{"formula": "rutile hafnium oxide", "experimental value": "HfO2 (phase not stated): electronic permittivity 4 (refractive index squared)", "xc": "PBE0", "electronic permittivity": 4.07, "lowest optical vibration at Γ [cm⁻¹]": 100, "highest vibration at Γ, with the longitudinal shift [cm⁻¹]": 805}
{"formula": "cubic AlCo2Ge", "sg": "No. 225", "xc": "r²SCAN", "density [g/cm³]": 7.85, "energy above competing phases [meV/atom]": 56, "cohesive energy [eV/atom]": 4.50, "states at Fermi level [per eV per atom]": 0.27}
{"formula": "cubic Ag2Na", "sg": "No. 227", "xc": "r²SCAN", "bulk modulus [GPa]": 54}
{"formula": "monoclinic Be5Te4S", "sg": "No. 4", "xc": "r²SCAN+rVV10", "density [g/cm³]": 4.74, "energy above competing phases [meV/atom]": 42, "cohesive energy [eV/atom]": 3.83}
{"formula": "orthorhombic ZnHgAsBr", "sg": "No. 33", "xc": "r²SCAN", "energy of formation [eV per atom]": -0.47}
{"formula": "orthorhombic ZnGe3As2", "sg": "No. 36", "case": "temperature: 300", "xc": "Boltzmann equation in PET-MAD, on a structure that the potential relaxed and DFT didn't", "share of the lattice thermal conductivity that is tunnelling between modes at 300 K by the Boltzmann equation in a learned potential [%]": 1.41, "share of the heat-carrying phonons' scattering that is by four-phonon collisions at 300 K by the Boltzmann equation in a learned potential [%]": 9.4, "free path beyond which half of the heat is carried at 300 K by the Boltzmann equation in a learned potential [nm]": 111.6, "lattice thermal conductivity along a at 300 K by the Boltzmann equation in a learned potential [W/(m K)]": 15.09, "lattice thermal conductivity along b at 300 K by the Boltzmann equation in a learned potential [W/(m K)]": 14.41, "lattice thermal conductivity along c at 300 K by the Boltzmann equation in a learned potential [W/(m K)]": 14.01}
{"formula": "orthorhombic calcium zirconium sulfide (CaZrS3)", "sg": "No. 62", "xc": "HSE06+D3", "calculated least direct gap [eV]": 1.18, "density [g/cm³]": 3.67, "energy above competing phases [meV/atom]": 11}
{"formula": "delafossite CuAlO2", "sg": "R-3m", "experimental value": "bulk modulus 200 GPa (high-pressure X-ray diffraction)", "xc": "r²SCAN+U", "bulk modulus [GPa]": 185}
{"formula": "triclinic Cu3K5O4", "sg": "No. 2", "case": "temperature: 300", "xc": "HSE06", "lattice thermal conductivity along c at 300 K by the Boltzmann equation in HSE06 [W/(m K)]": 0.57}
{"formula": "tetragonal Fe2Mn3N3", "sg": "No. 139", "case": "j: 1.2, double counting: fixed, bands: r2scan, kelvin: 600, wavelength: 5000", "xc": "r²SCAN+DMFT at 600 K with J = 1.2 eV, no U on the anions and a fixed double counting, paramagnetic, from the conductivity under 0.5 eV", "plasma energy of the conductivity under 0.5 eV by DMFT [eV]": 3.18}
{"formula": "tetragonal AlRh4Mg3", "sg": "No. 141", "xc": "r²SCAN", "phonon-limited resistivity at 300 K along the best direction in r2SCAN, with any correction for spin-orbit coupling [μΩ cm]": 5.26}
{"formula": "Pt2Mo-type Ni2Mo", "xc": "OFR2", "density [g/cm³]": 9.90, "states at Fermi level [per eV per atom]": 0.72}
{"formula": "rhombohedral W3N2", "sg": "No. 166", "case": "(01-12) surface", "xc": "r²SCAN", "work function [eV]": 4.44}
{"formula": "triclinic GaRbSi7Te12", "sg": "No. 1", "xc": "HSE06", "net moment [μB per atom]": 0.00}
{"formula": "monoclinic HfMgY2O6", "sg": "No. 14", "xc": "r²SCAN", "energy of formation [eV per atom]": -3.66}
{"formula": "tetragonal MgBaSi", "sg": "No. 129", "experimental value": "density 3.81 g/cm³ (anti-PbFCl type, directly measured density)", "xc": "rev-vdW-DF2", "density [g/cm³]": 3.78, "energy above competing phases [meV/atom]": -83, "states at Fermi level [per eV per atom]": 0.11}
{"formula": "tetragonal GaCuGeTe4", "sg": "No. 82", "case": "temperature: 600, bands: hse06, carriers: electrons, doping: 19", "xc": "r²SCAN's bands fitted to HSE06's (with spin-orbit coupling)", "band gap of the bands used, in HSE06 with spin-orbit coupling [eV]": 0.82}
{"formula": "tetragonal PtBa4Sb2", "sg": "No. 122", "xc": "r²SCAN+rVV10", "bulk modulus [GPa]": 31}
{"formula": "BiSbS3", "sg": "C2/m", "xc": "r²SCAN", "electron mass in the lightest direction [mₑ]": 0.25, "electron mass in the heaviest direction [mₑ]": 2.36, "density-of-states mass of the electrons [mₑ]": 0.87, "electrons' distance to the next band at their edge [eV]": 0.24, "electrons' least distance to the next band, among the states near their edge [eV]": 0.09, "distance from the electrons' edge to the other spin's [eV]": 0.00}
{"formula": "tetragonal SnCd4P2Se3", "sg": "No. 119", "case": "temperature: 300", "xc": "Boltzmann equation in PET-MAD, on a structure that the potential relaxed and DFT didn't", "mean lattice thermal conductivity at 300 K by the Boltzmann equation in a learned potential [W/(m K)]": 6.26, "lattice thermal conductivity in its best direction at 300 K by the Boltzmann equation in a learned potential [W/(m K)]": 6.88, "lattice thermal conductivity in its worst direction at 300 K by the Boltzmann equation in a learned potential [W/(m K)]": 5.02, "ratio of the best direction's lattice thermal conductivity to the worst's at 300 K by the Boltzmann equation in a learned potential": 1.37, "mean lattice thermal conductivity with one isotope of each element at 300 K by the Boltzmann equation in a learned potential [W/(m K)]": 6.40, "mean width of the phonons, as a share of their frequency, at 300 K by the Boltzmann equation in a learned potential [%]": 2.10}
{"formula": "monoclinic gold monoselenide (AuSe)", "sg": "No. 12", "xc": "r²SCAN+D4", "density [g/cm³]": 9.55, "energy above competing phases [meV/atom]": -70}
{"formula": "cubic AlLaCaSiO6", "sg": "No. 216", "xc": "r²SCAN", "remark": "the crystal is unstable", "energy given off in reacting with ice [eV per molecule]": 2.08}
{"formula": "triclinic W2LiO4Br5", "sg": "No. 2", "xc": "r²SCAN+rVV10", "density [g/cm³]": 5.23, "energy above competing phases [meV/atom]": 28, "cohesive energy [eV/atom]": 4.66}
{"formula": "triclinic KN3H", "sg": "No. 1", "xc": "r²SCAN", "electronic permittivity by r2SCAN": 2.14}
{"formula": "Ta9As", "sg": "P4/nmm", "xc": "r²SCAN+rVV10", "net moment [μB per atom]": 0.00}
{"formula": "Al4Si3O12", "sg": "I4122", "xc": "r²SCAN", "shear modulus [GPa]": 111, "Young's modulus [GPa]": 283}
{"formula": "monoclinic BeCuF4", "sg": "No. 15", "xc": "r²SCAN+U", "shear modulus [GPa]": 28, "Young's modulus [GPa]": 70}
{"formula": "monoclinic Sn2ZnCl6", "sg": "No. 15", "xc": "r²SCAN", "energy of formation [eV per atom]": -1.22}
{"formula": "tetragonal PdCaO2", "sg": "No. 123", "xc": "r²SCAN+rVV10", "energy of formation [eV per atom]": -1.85}
{"formula": "rhombohedral ThBaP2", "sg": "No. 166", "case": "temperature: 600, bands: hse06, carriers: electrons, doping: 19", "xc": "perturbation theory (r²SCAN)", "electronic permittivity, as AMSET was given it": 11.1}
{"formula": "tetragonal AlRuFeNb", "sg": "No. 129", "xc": "HSE06", "calculated least direct gap [eV]": 0.66}
{"formula": "hexagonal SnCuY", "sg": "No. 186", "xc": "r²SCAN", "net moment [μB per atom]": 0.00}